Q: What does WC give for orthorhombic KLaTi$_2$O$_6$ in Amm2, orthorhombic?
A: The calculated electronic band gap is 1.81 eV.

Task: estimate the DFT-r2SCAN result for hexagonal Cr$_2$SbTe$_2$ in P6$_3$/mmc, hexagonal.
Answer: calculated electronic band gap 0.00 eV

Q: What does PBE+D3 give for MgZn3O4 in Pm (+3% shear strain between [100] and [001])?
A: The calculated electronic band gap is 1.26 eV.
Measurements on Mg0.25Zn0.75O (alloy, wurtzite, P63mc) find a band gap of 3.8 eV (film, 300 K, optical absorption).

Task: estimate the PBE+D3 result for calcia (at 9 GPa) (remark: doubtful).
Answer: calculated electronic band gap 3.62 eV
Experimentally, CaO (Fm-3m) at ambient pressure has a band gap of 7.0 eV.

Task: estimate the GFN1-xTB (tight binding) result for rhombohedral SnGeSi$_{12}$ in R3m, rhombohedral (+0.75% biaxial strain in the (0001) plane) (remark: doubtful: the gap is so narrow that the bands may be crossed or inverted).
Answer: calculated electronic band gap 0.11 eV

Q: What does HSEsol give for monoclinic Ga$_2$Al$_2$As$_3$Bi in Pm, monoclinic (-1.5% biaxial strain in the (001) plane) (remark: doubtful: the step to a band edge, which was taken from another method's bands, may not hold here)?
A: The calculated electronic band gap is 0.00 eV.

Q: What does PBE0 give for monoclinic WMoSi$_4$ in P2, monoclinic (+1.5% biaxial strain in the (100) plane) (remark: doubtful: the step to a band edge, which was taken from another method's bands, may not hold here)?
A: The calculated electronic band gap is 1.04 eV.

Task: estimate the PBE+D4 result for w-boron nitride in P6$_3$mc, hexagonal (+2.4% biaxial strain in the (0001) plane, other dimensions held).
Answer: calculated electronic band gap 5.35 eV
Experiment gives unstrained BN (hexagonal, P63/mmc) a band gap of 6.0 eV (direct).

Q: What does DFT-HSE06 give for hexagonal cadmium(II) sulfide in P6$_3$mc, hexagonal (on the lattice of CdSe)?
A: The calculated electronic band gap is 1.60 eV.
Measurements on unstrained CdS (P63mc) find a band gap of 2.4 eV (bulk).

Task: estimate the PBE+D3(BJ) result for In3Ga2P4As in R3m.
Answer: calculated electronic band gap 0.28 eV

Task: estimate the DFT-r2SCAN result for monoclinic Hf$_2$Ti$_3$N$_5$ in C2/m, monoclinic (+1.5% uniaxial strain along [001]).
Answer: calculated electronic band gap 0.00 eV

Q: What does PBEsol0 give for trigonal InAl$_3$P$_4$ in P3m1, trigonal (+2% biaxial strain in the (11-20) plane)?
A: The calculated electronic band gap is 2.60 eV.

Task: estimate the DFT-r2SCAN result for rhombohedral MgZnSiGeO$_6$ in R3, rhombohedral (-1.5% biaxial strain in the (0001) plane).
Answer: calculated electronic band gap 4.31 eV

Task: estimate the DFT (LDA) result for tetrataenite (NiFe) (+0.75% uniaxial strain along [001]).
Answer: calculated electronic band gap 0.00 eV

Q: What does HSE06@PBE give for tetragonal GeSnO$_2$ in P4/nmm, tetragonal?
A: The calculated electronic band gap is 0.95 eV.

Task: estimate the DFT-PBE result for orthorhombic AgCuAl in Imm2, orthorhombic (+1% uniaxial strain along [001]).
Answer: calculated electronic band gap 0.00 eV